r²SCAN predicts that GaAlBAs3 (P3m1, no. 156) has a volume of 20 Å³ per atom.
r²SCAN gives GeTiO4 (P312, no. 149) a volume of 21 Å³ per atom.
GGA-PBEsol predicts that FeB-type ZrSi has a volume of 17 Å³ per atom. Experimentally, it has a volume of 17.41 Å³/atom (diffraction).
MACE-MPA-0 (machine-learned potential) predicts that Ba3B6Ge2O16 (P-1, no. 2) has a volume of 12 Å³ per atom. Experimentally, Ba3B6Ge2O16 (P-1) has a volume of 11.74 Å³/atom (293 K, diffraction).